Simulation summary

We ran HSE06 on c-BP and found that its lattice constant a is 4.524 Å, its density is 2.998 g/cm³, its mean distance to the nearest neighbour is 1.959 Å, its shortest distance from B to its first shell of neighbours is 1.959 Å and its longest distance from B to its first shell of neighbours is 1.959 Å. In the lab, BP (F-43m) shows a = 4.537 Å (zincblende, 77 K) and a density of 2.97 g/cm³ (cubic). When CaZn2P2 [P-3m1] (+3% biaxial strain in the (0001) plane) is calculated with PBEsol, the lattice constant a is 4.106 Å, the lattice constant c is 6.619 Å, the density is 4.000 g/cm³, the mean distance to the nearest neighbour is 2.559 Å, the shortest distance from Zn to its first shell of neighbours is 2.466 Å and the longest distance from Zn to its first shell of neighbours is 2.482 Å. In experiments on unstrained CaZn2P2 (CaAl2Si2 type, P-3m1), a = 4.038, c = 6.836 Å (X-ray diffraction). We ran PBEsol on Al₃C [R3̄m] and found that its lattice constant a is 3.056 Å, its lattice constant c is 19.84 Å, its density is 2.887 g/cm³ and its mean distance to the nearest neighbour is 2.255 Å. We ran r2SCAN on rock-salt CsF [Fm3̄m] and found that its lattice constant a is 6.014 Å, its density is 4.640 g/cm³, its mean distance to the nearest neighbour is 3.007 Å and its mean distance from F to its 6 nearest neighbours is 3.007 Å. As measured, CsF (Fm-3m) has a = 6.05 Å (rock salt, X-ray diffraction) and a density of 4.64 g/cm³ (single crystal). We ran r2SCAN on CdSb₂ [I4₁22] ((110) biaxial strain, ε = +0.75%) and found that its lattice constant a is 8.731 Å, its lattice constant c is 5.112 Å, its density is 6.067 g/cm³, its mean distance to the nearest neighbour is 2.866 Å, its shortest distance from Cd to its first shell of neighbours is 2.927 Å and its longest distance from Cd to its first shell of neighbours is 2.935 Å. When PbO2 [Pnnm] (at 1.5 GPa) is calculated with PBEsol (remark: doubtful: the cell may not be fully relaxed), the lattice constant a is 4.958 Å, the lattice constant b is 4.981 Å, the mean distance to the nearest neighbour is 2.161 Å and the shortest distance from Pb to its first shell of neighbours is 2.161 Å. When Zr4V3CrGe4 [C2/m] (at 15 GPa) is calculated with r2SCAN, the lattice constant a is 5.127 Å, the lattice constant b is 14.06 Å, the lattice constant c is 5.127 Å, the density is 7.731 g/cm³, the mean distance to the nearest neighbour is 2.573 Å and the shortest distance from Ge to its first shell of neighbours is 2.528 Å. We ran r2SCAN on TiSiC₂ [Pmc2₁] and found that its lattice constant a is 3.233 Å, its lattice constant b is 5.875 Å, its lattice constant c is 4.824 Å, its density is 3.623 g/cm³ and its mean distance to the nearest neighbour is 1.909 Å. We ran r2SCAN on scheelite-type BaMoO₄ and found that its lattice constant a is 5.620 Å, its lattice constant c is 12.73 Å, its density is 4.913 g/cm³, its mean distance to the nearest neighbour is 1.937 Å and its shortest distance from Mo to another atom is 1.776 Å. In experiments on it, a = 5.572, c = 12.8 Å (tetragonal, ball-milled 5 h at 500 rpm, 24 nm crystallites, powder XRD) and the density is 4.975 g/cm³ (298 K). When Y₃GaSe₂ [C2/m] is calculated with r2SCAN, the lattice constant a is 7.069 Å, the lattice constant b is 12.66 Å, the lattice constant c is 4.014 Å, the density is 5.549 g/cm³, the mean distance to the nearest neighbour is 2.897 Å and the mean distance from Ga to its 6 nearest neighbours is 2.892 Å. When CuHf₂Sb₃ [P4̄m2] is calculated with r2SCAN, the lattice constant a is 3.905 Å, the lattice constant c is 8.543 Å, the density is 10.02 g/cm³ and the mean distance to the nearest neighbour is 2.870 Å. As measured, it has a = 3.922, c = 8.595 Å (diffraction). When Ca2MnI6 [P-31m] is calculated with r2SCAN+rVV10, the lattice constant a is 7.544 Å, the lattice constant c is 6.956 Å, the density is 4.342 g/cm³ and the mean distance to the nearest neighbour is 2.976 Å. When Mg3Sb2 [P-3m1] is calculated with PBEsol, the lattice constant a is 4.549 Å, the lattice constant c is 7.175 Å, the density is 4.087 g/cm³ and the mean distance to the nearest neighbour is 2.871 Å. Experiment gives it a = 4.58 Å (α, hP5) and a density of 4.088 g/cm³ (α). When MgZnPbSnS₄ [P2/m] (+2.4% strain applied along the [010] axis) is calculated with r2SCAN, the lattice constant a is 6.660 Å, the lattice constant b is 3.963 Å, the lattice constant c is 6.839 Å, the density is 5.288 g/cm³, the mean distance to the nearest neighbour is 2.671 Å and the shortest distance from Pb to its first shell of neighbours is 2.947 Å. We ran r2SCAN on TaNbN₂ [Pmc2₁] and found that its lattice constant a is 3.200 Å, its lattice constant b is 5.700 Å, its lattice constant c is 5.649 Å, its density is 9.731 g/cm³ and its mean distance to the nearest neighbour is 2.047 Å. We ran HSE06 on AgInTe₂O₈ [C2/m] ((001) biaxial strain, ε = +3%) and found that its lattice constant a is 9.364 Å, its lattice constant b is 6.080 Å, its density is 4.622 g/cm³, its mean distance to the nearest neighbour is 1.868 Å, its shortest distance from Te to its first shell of neighbours is 1.790 Å and its longest distance from Te to its first shell of neighbours is 1.825 Å. We ran r2SCAN on WMo₂C₃ [Cm] and found that its lattice constant a is 7.572 Å, its lattice constant b is 2.911 Å, its lattice constant c is 5.781 Å, its density is 10.99 g/cm³, its mean distance to the nearest neighbour is 2.191 Å and its β of the conventional cell is 102.5 °. We ran r2SCAN+D3(BJ) on CuSnS₃ [R3̄] and found that its lattice constant a is 6.223 Å, its lattice constant c is 18.54 Å, its density is 4.461 g/cm³, its mean distance to the nearest neighbour is 2.256 Å, its shortest distance from Sn to its first shell of neighbours is 2.558 Å and its longest distance from Sn to its first shell of neighbours is 2.563 Å. We ran r2SCAN on Rb₂SCl₆ [Fm3̄m] (+1% strain applied along the [111] axis) and found that its lattice constant a is 9.971 Å, its density is 2.786 g/cm³, its mean distance to the nearest neighbour is 2.597 Å, its shortest distance from Rb to its first shell of neighbours is 3.515 Å, its longest distance from Rb to its first shell of neighbours is 3.546 Å and its mean transverse strain is -0.206 %. When La₃CoSn [Pm3̄m] ((111) biaxial strain, ε = -0.8%) is calculated with r2SCAN, the lattice constant a is 5.264 Å, the density is 6.767 g/cm³, the mean distance to the nearest neighbour is 2.847 Å, the shortest distance from La to its first shell of neighbours is 2.632 Å, the longest distance from La to its first shell of neighbours is 2.632 Å and the strain normal to the (111) plane is 0.478 %. We ran r2SCAN on YMnRuP₂ [I4̄m2] and found that its lattice constant a is 3.979 Å, its lattice constant c is 9.459 Å, its density is 6.806 g/cm³, its mean distance to the nearest neighbour is 2.438 Å and its mean distance from Y to its 22 nearest neighbours is 3.283 Å. We ran PBEsol on HgGeSe [Pmn21] and found that its lattice constant a is 3.791 Å, its lattice constant b is 7.096 Å, its lattice constant c is 5.541 Å, its density is 7.846 g/cm³, its mean distance to the nearest neighbour is 2.723 Å and its mean distance from Ge to its 3 nearest neighbours is 2.598 Å. We ran r2SCAN+D3(BJ) on CdBr2 [R-3m] and found that its lattice constant a is 3.989 Å, its lattice constant c is 37.84 Å, its density is 5.203 g/cm³, its mean distance to the nearest neighbour is 2.784 Å and its mean distance from Br to its 3 nearest neighbours is 2.784 Å. When CdBr2 (hexagonal) is measured, the density is 5.192 g/cm³. When MgSiAs₂ [Pna2₁] is calculated with r2SCAN, the lattice constant a is 6.849 Å, the lattice constant b is 8.309 Å, the lattice constant c is 6.607 Å, the density is 3.573 g/cm³, the mean distance to the nearest neighbour is 2.410 Å and the mean distance from Mg to its 4 nearest neighbours is 2.618 Å. We ran HSE06+D3 on SrS2O6 [R3] and found that its lattice constant a is 5.910 Å, its lattice constant c is 16.95 Å, its density is 2.406 g/cm³, its mean distance to the nearest neighbour is 1.562 Å and its mean distance from S to its 3 nearest neighbours is 1.443 Å. We ran r2SCAN+D3(BJ) on C₅P₄ [R3c] (at 0.5 GPa) and found that its lattice constant a is 9.738 Å, its lattice constant c is 13.34 Å, its density is 1.673 g/cm³, its mean distance to the nearest neighbour is 1.509 Å, its shortest distance from P to its first shell of neighbours is 1.544 Å and its longest distance from P to its first shell of neighbours is 1.545 Å. When MnIn [P4/mmm] is calculated with r2SCAN, the lattice constant a is 3.019 Å, the lattice constant c is 4.074 Å, the density is 7.592 g/cm³, the mean distance to the nearest neighbour is 2.951 Å and the mean distance from In to its 12 nearest neighbours is 2.973 Å. We ran r2SCAN on Cd₂HgSe₃ [Cc] ((001) biaxial strain, ε = -1.5%) and found that its lattice constant a is 7.418 Å, its lattice constant b is 12.85 Å, its lattice constant c is 7.616 Å, its density is 6.410 g/cm³, its mean distance to the nearest neighbour is 2.642 Å and its shortest distance from Hg to its first shell of neighbours is 2.660 Å. We ran PBEsol on InSbTe₄ [C2/m] and found that its lattice constant a is 13.39 Å, its lattice constant b is 4.327 Å, its lattice constant c is 7.503 Å, its density is 6.887 g/cm³, its mean distance to the nearest neighbour is 3.012 Å and its β of the conventional cell is 124.1 °. When Ag2Al [P21/m] is calculated with PBEsol, the lattice constant a is 4.733 Å, the lattice constant b is 3.013 Å, the lattice constant c is 7.136 Å, the density is 8.281 g/cm³, the mean distance to the nearest neighbour is 2.700 Å and the β of the conventional cell is 107.0 °. Experimentally, Ag2Al (Mg type (hP2), P63/mmc) has a density of 8.12 g/cm³. We ran r2SCAN on HfO₂ [Pca2₁] and found that its lattice constant a is 5.247 Å, its lattice constant b is 5.030 Å, its lattice constant c is 5.059 Å, its density is 10.47 g/cm³ and its mean distance to the nearest neighbour is 2.060 Å. When HfO2 (tetragonal, P42/nmc) is measured, the density is 10010 kg/m³. We ran r2SCAN+D3(BJ) on GeSiC₂ [P6̄m2] (+1.5% strain applied along the [11̄00] axis) and found that its lattice constant a is 3.179 Å, its lattice constant c is 6.987 Å, its density is 3.422 g/cm³, its mean distance to the nearest neighbour is 1.823 Å, its shortest distance from Si to its first shell of neighbours is 1.822 Å and its longest distance from Si to its first shell of neighbours is 1.835 Å.